First-principles data

| Formula | Symmetry | Case | Theory | Remark | Result | expt. |
|---|---|---|---|---|---|---|
| monoclinic Hf₂TaSe₄Te₂ | C2/m | +0.75% shear strain between [010] and [001] | LDA | - | near-Fermi-level density of states (DOS, window half-width ≈ 0.2 eV) 0.395 states/eV per atom | - |
| monoclinic Mg₂HgS₂Te | Cm | - | WC | - | electron band mass 0.16 m0 | - |
| tetragonal PbZn₄Te₅ | I4/mmm | - | SCAN | - | E_form -0.1 eV/atom | - |
| Mg4TiAg5 | P4/mmm | - | TM | - | near-Fermi-level density of states (DOS, window half-width ≈ 0.2 eV) 0.439 states/eV per atom; spin polarization near the Fermi level 10.47 %; largest local magnetic moment (spin contribution) 0.726 μB | - |
| TiPtO4 | Imm2 | - | PBEsol | - | near-Fermi-level density of states (DOS, window half-width ≈ 0.4 eV) 0.164 states/eV per atom; relative energy E_rel (reference: P2/m ordering) 10.41 meV per atom | - |
| monoclinic SnTe₂ (tin ditelluride) | P2₁/c | - | HSE06+D3 | - | unit cell dimension a 7.513 Å; length of lattice vector b 8.835 Å; lattice constant c 7.332 Å; density ρ 5.373 g/cm^3; average nearest-neighbor distance 2.761 Å; conventional unit cell angle β 108.2 ° | - |
| trigonal ordered Ga₀.₂₅Al₀.₇₅Sb₀.₂₅As₀.₇₅ | P3m1 | - | r²SCAN | - | cell volume per atom 24 Å³/atom | - |
| orthorhombic IrNiPd₄ | Amm2 | - | vdW-DF2 | - | cell volume per atom 16 Å³/atom | - |
| rhombohedral CdZrO₃ (cadmium zirconate) | R3̄c | - | r2SCANh | - | calculated direct band gap 3.895 eV | - |
| tetragonal Co₅Ru₄ | I4/mmm | - | PBEsol | - | E_form 0.1 eV/atom | - |
| trigonal TaPtS₃Se | P3m1 | - | LDA (VWN) | - | near-Fermi-level density of states (DOS, window half-width ≈ 0.2 eV) 0.361 states/eV per atom | - |
| monoclinic CsRbAgAs | P2₁/m | - | rSCAN | - | calculated direct band gap 1.352 eV | - |
| triclinic C₁₀H₂₄Cu₂N₄O₈ | P1̄ | at 0.5 GPa | SCAN+rVV10 | not the ground state | largest local magnetic moment (spin contribution) 0.634 μB | - |
| rhombohedral MgPb₂Sn₂Se₅ | R3m | - | PET-OMAD-S (machine-learned potential) | - | cell volume per atom 26 Å³/atom | - |
| rhombohedral CaTl₂Se₂O₈ | R3̄m | - | SOGGA | - | cell volume per atom 15 Å³/atom | - |
| orthorhombic Hf₂VTiO₈ | C222 | - | optPBE-vdW | - | near-Fermi-level density of states (DOS, window half-width ≈ 0.4 eV) 0.292 states/eV per atom; spin polarization near the Fermi level 93.42 %; largest local magnetic moment (spin contribution) 0.946 μB | - |
| monoclinic InSeBr (indium selenobromide) | P2₁/m | - | LDA | doubtful: it includes the strain energy of another functional's geometry | energy per atom referenced to the P63mc structure 6.78 meV per atom | - |
| KNbSe2 | P63/mmc | - | PBEsol+DMFT | - | largest long-lived d-shell local moment in the paramagnetic state 0.000 μB; instantaneous d-shell moment (maximum over sites) 1.697 μB | - |
| C6H3F3 | C2/c | at 3 GPa | HSE12 | - | calculated direct band gap 5.793 eV | - |
| tetragonal CsKCuBrCl₆ | P4/nmm | - | PBEsol | - | E_form -1.1 eV/atom | - |
| orthorhombic UPt | Cmcm | - | PBEsol+SOC | doubtful: a label or description may not fit the structure that was computed | net magnetization 0.2 μB per atom | saturation moment per atom = 0.1 μB (CrB type, approximate, magnetization) |
| monoclinic B₄SbAsP₂ | Pm | - | PBEsol | - | cell volume per atom 13 Å³/atom | - |
| trigonal NaLi₂AcP₂ | P3̄m1 | - | PET-OMat-S (machine-learned potential) | - | E_form -0.9 eV/atom | - |
| kesterite-type copper zinc tin sulfide | - | at 16 GPa | r²SCAN | - | calculated direct band gap 0.986 eV | - |
| monoclinic NbWSe₅ | P2₁/m | - | GFN1-xTB (tight binding) | - | cell volume per atom 18 Å³/atom | - |
| orthorhombic Nb (niobium metal) | Cccm | - | OFR2 | - | cell volume per atom 18 Å³/atom | Nb (Im-3m): volume = 18.07 Å³/atom (diffraction) |
| monoclinic ordered Ge₂.₅Si₁.₅C₃ | Cm | - | PBEsol | - | cell volume per atom 13 Å³/atom | - |
| PuS | P63/mmc | started as wurtzite | LDA | doubtful: it includes the strain energy of another functional's geometry | energy per atom referenced to the Pm3̄m structure 93.07 meV per atom | - |
| CeCu2Si2 | I4/mmm | - | PBEsol | - | unit cell dimension a 4.040 Å; lattice constant c 9.731 Å; density ρ 6.763 g/cm^3; average nearest-neighbor distance 2.511 Å | a = 4.1, c = 9.94 Å (ThCr2Si2 type) |
| orthorhombic Cu₂SnS₂Te | Imm2 | - | PBEsol | - | cell volume per atom 22 Å³/atom | - |
| hexagonal CoNiPd₂ | P6̄m2 | - | EAM (force field) | - | cell volume per atom 13 Å³/atom | - |
| trigonal BaZnS₂O₈ | P3̄ | - | r²SCAN | - | electron band mass 0.52 m0 | - |